DFT results

compound & symmetry & expt. & method & result \\
\hline
CsRbZnF$_5$ & #47 & - & hybrid DFT (HSE06) & largest absolute integrated magnetization in any Zn atomic sphere 0.31 μ_B; largest absolute integrated magnetization in any F atomic sphere 0.18 μ_B \\
LaCuFeO4(O2) & P1 & - & hybrid DFT (HSE06) & largest absolute integrated magnetization in any Fe atomic sphere 3.82 μ_B; largest absolute integrated magnetization in any O atomic sphere 0.33 μ_B \\
Cu6MnO8 & Fm-3m & - & hybrid DFT (HSE06) & largest absolute integrated magnetization in any Mn atomic sphere 3.77 μ_B; largest absolute integrated magnetization in any Cu atomic sphere 0.67 μ_B \\
LiMnF$_4$·H$_2$O & #62 & - & hybrid DFT (HSE06) & largest absolute integrated magnetization in any Mn atomic sphere 3.29 μ_B \\
MgMn$_3$O(PO$_4$)$_3$ & #11 & - & hybrid DFT (HSE06) & largest absolute integrated magnetization in any Mn atomic sphere 3.34 μ_B \\
Ba$_3$Cu$_3$Sc$_4$O$_{12}$ & #140 & ordered moment 1 μB (tetragonal perovskite-derived 334 phase, powder, for Cu, 2 K, isothermal magnetization) & hybrid DFT (HSE06) & largest absolute integrated magnetization in any Cu atomic sphere 0.67 μ_B; largest absolute integrated magnetization in any O atomic sphere 0.16 μ_B \\
RaSrBiFeO$_6$ & #216 & - & hybrid DFT (HSE06) & largest absolute integrated magnetization in any Fe atomic sphere 3.99 μ_B \\
CeNiBeP$_2$ & #119 & - & hybrid DFT (HSE06) & largest absolute integrated magnetization in any Ce atomic sphere 0.98 μ_B \\